First-principles data

According to AM05, a (110) slab of PdAu4Ag4 in I4/mmm (12.2 Å thick film) (remark: doubtful: it includes the strain energy of another functional's geometry) has a surface energy of 1.30 J/m².

According to hybrid DFT (HSE06), Sc3Ir6Al2Ga19 in P1 (middle pair) has a density of states within about 0.4 eV of the Fermi level of 0.353 states/eV per atom.

According to DFT (PBEsol), the (110) surface of MgZr3Co2 in P4/mmm (4.3 Å film) has a surface energy of 1.36 J/m².

At the DFT (PBEsol) level, a neutral vacancy on the F sublattice (V_F) (next to 1 Ag) in SrAg2BiF8 in P-1 (36 atoms per supercell) shows a density of states within about 0.4 eV of the Fermi level of 0.505 states/eV per atom.

At the DFT (PBEsol) level, Fe4Pt3Ni2 in C2/m shows a formation energy of -0.14 eV per atom.

According to DFT (PBEsol), the (11-20) surface of Hf4CN3 in P-3m1 (7.9 Å film) has a density of states within about 0.2 eV of the Fermi level of 0.557 states/eV per atom.

At the DFT (PBEsol) level, the (0001) surface of Ca3WN3 in P63/m (10.0 Å film) shows a calculated band gap of 0.00 eV.

At the DFT (r2SCAN) level, a (100) slab of Na3CrO4 in I-42m (7.5 Å thick film) (remark: doubtful: the gap is so narrow that the bands may be crossed or inverted) shows a calculated band gap of 0.02 eV.

At the DFT (PBEsol) level, a (010) slab of RuRh2Co2Al5 in Cm (6.2 Å thick film) shows a surface energy of 2.43 J/m².

At the hybrid DFT (HSE06) level, rock-salt SrS in Fm-3m shows a volume of 27.5 Å³ per atom. In the lab, it shows a volume of 27.26 Å³/atom (diffraction).

At the DFT (r2SCAN) level, BaCa2Ti3F18 in Immm shows a density of 2.548 g/cm³, a mean distance to the nearest neighbour of 1.927 Å, a lattice constant a of 5.933 Å, a lattice constant b of 8.516 Å, a lattice constant c of 18.14 Å and a mean distance from Ba to its 6 nearest neighbours of 2.510 Å.

According to PET-OMat-S (machine-learned potential), RuNi4 in I4/m has a shear modulus (Hill average) of 98.62 GPa, a Young's modulus (Hill average) of 253.9 GPa, an elastic constant C11 of 304.7 GPa, an elastic constant C12 of 140.0 GPa, an elastic constant C13 of 158.6 GPa and an elastic constant C33 of 266.9 GPa.

According to DFT (PBEsol), CoPt3Ni4 in P4/mmm has a density of states within about 0.4 eV of the Fermi level of 1.411 states/eV per atom, a spin polarisation near the Fermi level of -43.88 %, a shear modulus (Hill average) of 104.2 GPa, a Young's modulus (Hill average) of 274.1 GPa, an elastic constant C11 of 413.7 GPa and an elastic constant C12 of 150.7 GPa.

At the rVV10 level, a 2D sheet of BiSF in Pnma (2 monolayers) shows an electron affinity of 4.19 eV.

At the GW (G0W0 from r2SCAN) level, SbS2 in C2/m shows a calculated band gap of 1.43 eV.

According to hybrid DFT (HSE06), a (001) slab of Ti5VGa6 in Immm (5.8 Å thick film) has a work function of 4.25 eV.

At the DFT (r2SCAN) level, La2Cu2O5 in C2/m shows a formation energy of -2.42 eV per atom.

At the revTPSS level, a neutral vacancy on the Al sublattice (V_Al) in lithium aluminate in I41/amd (40 atoms per supercell) shows a net spin moment of the cell of 3 μB and a largest spin moment on one atom of 0.522 μB.

According to MEAM (force field), a (11-20) slab of Pt2Al3 in P-3m1 (8.4 Å thick film) has a surface energy of 1.14 J/m².

According to DFT (PBEsol), C substituting for N (site 2 of 8) in In5Ga2AlN8 in P3m1 (1 in 24) has a substitution energy of 3.13 eV.

According to DFT (r2SCAN), Rh incorporated on the Ag sublattice (Rh_Ag) in orthorhombic silver aluminate (1 out of 8) has a lattice constant a of 5.356 Å, a lattice constant b of 7.003 Å, a lattice constant c of 5.398 Å, a mean distance from the doped site to its 4 nearest neighbours of 2.359 Å and a change in volume per atom of -0.606 %.

According to r2SCAN+SOC, a neutral vacancy on the P sublattice (V_P) in Ba5Al5P in P-6m2 (vs. pure elements, 44 atoms/cell) has a formation energy of 2.87 eV.

At the DFT (PBEsol) level, a neutral vacancy on the Mg sublattice (V_Mg) in MgFe3C in Pm-3m (35 atoms per supercell) shows a density of states within about 0.4 eV of the Fermi level of 0.868 states/eV per atom, a spin polarisation near the Fermi level of -54.44 %, a net spin moment of the cell of 30.31 μB and a largest spin moment on one atom of 1.531 μB.

According to SevenNet-l3i5 (machine-learned potential), Hf2ZrPd4Si4 in Immm has a bulk modulus of 176 GPa.